According to evGW0@r2SCAN, GeSi7 (Cm) has a theoretical band-gap energy of 1.16 eV.
At the HISS level, LiPd2Cu9 (P-3m1) shows a theoretical band-gap energy of 0.00 eV.
At the HSEsol level, MgCd6Se3Te4 (R3m) shows a theoretical band-gap energy of 1.04 eV.
At the HSE06+D3(BJ) level, AsTe2 (C2/m) (same cell size and shape as SbTe2) shows a theoretical band-gap energy of 0.42 eV.
According to RS-DDH, ZrLi2Ag2O4 (C2/m) has a theoretical band-gap energy of 2.85 eV.
At the LAK level, PdScSi (P63/mmc) (same cell size and shape as LaPdSi) shows a theoretical band-gap energy of 0.00 eV. In experiments on unstrained PdScSi (Pnma), the band gap is 0 eV (a metal, no gap).
At the HSE06 level, MgCa2N2 (Cc) shows a theoretical band-gap energy of 1.86 eV.
At the vdW-DF-cx+SOC level, MoTiS3Se (Cm) (same cell size and shape as TiZrS3Se) shows a theoretical band-gap energy of 0.00 eV.
According to TASK, MgB2C2 (Pnnm) ([010]–[001] shear strain: +3.6%) has a theoretical band-gap energy of 1.76 eV.
According to evGW0@PBEsol, CuNO3 (R-3c) has a theoretical band-gap energy of 1.84 eV.
At the vdW-DF2 level, Sn2Nb (I4/mcm) shows a theoretical band-gap energy of 0.00 eV. Experimentally, Sn2Nb (Fddd) has a band gap of 0 eV (a metal, no gap).
According to vdW-DF3-opt1, Pt2Te2ClF3 (P1) has a theoretical band-gap energy of 1.12 eV.
At the LDA level, Al3PAsSb (Cm) shows a theoretical band-gap energy of 0.57 eV.
At the optB88-vdW level, ScLu3S4F4 (I4mm) shows a theoretical band-gap energy of 1.11 eV.
At the HSEsol level, Al5P2As2N (R3m) shows a theoretical band-gap energy of 0.69 eV.
At the HSE06 level, Ga5P2As3 (R3m) (same cell size and shape as In5P2As3) shows a theoretical band-gap energy of 0.00 eV. Experiment gives unstrained GaAs0.6P0.4 (alloy, F-43m) a band gap of 1.91 eV (300 K).